First-principles data

CsH4AlO2F4 (C2/c), neutral Al interstitial, 24-atom cell by DFT (PBEsol) (remark: doubtful: differences from other cells or methods may come from unequal k-meshes, smearings or other settings) -> largest spin moment on one atom 0.073 μB
double perovskite barium zinc tungstate, substitutional vanadium impurity at the W site, on 1 of 4 sublattice sites by r2SCAN meta-GGA -> largest spin moment on one atom 0.110 μB
α-NiMoO4 (C2/m) by TASK -> largest spin moment on one atom 1.678 μB; vs measured: ordered moment = 1.62 μB (for Ni, 1.5 K, neutron powder diffraction)
barium pentatitanate (BaTi5O11) (P21/c, No. 14), neutral missing Ba atom, supercell of 68 atoms by LAK -> largest spin moment on one atom 0.695 μB
Li2RuSnO6 (Pnn2, No. 34) by HSE06 hybrid DFT -> largest spin moment on one atom 1.173 μB
CaMg6VO8 (P4/mmm) by r2SCAN+D3(BJ)-ATM -> largest spin moment on one atom 2.367 μB
NiCuF6 (R-3, No. 148), (11-20) facet, 12.2 Å thick layer by r2SCAN meta-GGA (remark: doubtful) -> largest spin moment on one atom 2.069 μB
RbCrI3 (P-1, No. 2) by DFT (PBEsol) -> largest spin moment on one atom 3.723 μB
MoVPt2Se8 (P2, No. 3), sheet, 2L by rVV10 -> largest spin moment on one atom 0.484 μB
CaPS3, substitutional Se impurity at the P site in a sheet, on 1 of 6 sublattice sites by PBEsol+D3(BJ) (remark: doubtful: the cell's symmetry or starting geometry may have kept it from a lower structure) -> largest spin moment on one atom 0.144 μB
Ag2RuBr6 (R-3, No. 148), sheet, 2L by HSE06+D3(BJ) -> largest spin moment on one atom 1.619 μB
Li2UBr6 (P-31c, No. 163), sheet, 1L nanosheet by rVV10+SOC (remark: not the ground state) -> largest spin moment on one atom 1.849 μB, largest orbital moment on one atom, in size 1.576 μB
Pt4Pd5Zn4, (110) film, film thickness ~14 Å, plane indexed on the ordered lattice, Ni replacing the outermost Pt atoms by DFT (PBEsol) (remark: doubtful) -> largest spin moment on one atom 0.484 μB
Mg4ZnNi3O8 (P-6m2, No. 187) by HISS -> largest spin moment on one atom 1.760 μB
vacancy-ordered double perovskite rubidium hexachlorozirconate, neutral missing Rb atom, supercell of 36 atoms by DFT-LDA -> largest spin moment on one atom 0.046 μB
MoSCl3 (P-1, No. 2) by mTASK -> largest spin moment on one atom 0.990 μB
YFeF6 (C2/m), sheet, 1 layer by r2SCAN meta-GGA -> largest spin moment on one atom 4.181 μB
BaVS3 (Cmc21), (010) surface, 11.4 Å film by HSEsol -> largest spin moment on one atom 0.927 μB
RbGeSbBr6 (P312, No. 149), neutral Rb self-interstitial, supercell of 27 atoms by r2SCAN+D3(BJ)-ATM (remark: doubtful: the cell's symmetry or starting geometry may have kept it from a lower structure) -> largest spin moment on one atom 0.450 μB
In3FeIr4O14 (R-3m, No. 166) by HSE06 hybrid DFT (remark: doubtful) -> largest spin moment on one atom 4.157 μB
Zn2V3O8 (C2/m, No. 12) by rMS-RPBEl -> largest spin moment on one atom 1.120 μB
Na4NpO5 (I4/m, No. 87), neutral Np-on-Na antisite defect, supercell of 30 atoms by DFT (PBEsol) (remark: doubtful) -> largest spin moment on one atom 2.321 μB
K2FeO6I (Fm-3m, No. 225) by r2SCAN meta-GGA (remark: not the ground state) -> largest spin moment on one atom 4.045 μB
CaMnGe2O7 (C2) by optB86b-vdW+U -> largest spin moment on one atom 3.013 μB